Calculated properties

DFT (r2SCAN) gives ordered Mg0.5Cd0.5S in R-3m a volume of 24.2 Å³/atom.

DFT (r2SCAN) gives NbO in Pm-3m (+0.5% uniaxial strain along [111]) a volume of 12.5 Å³/atom. As measured, unstrained NbO (Pm-3m) has a volume of 12.44 Å³/atom (diffraction).

SevenNet-l3i5 (machine-learned potential) predicts that CaHOF in R3m ((0001)-plane biaxial strain: -0.8%) has a volume of 13.8 Å³/atom.

DFT (r2SCAN) predicts that YAgSeS in Cm has a volume of 24.8 Å³/atom.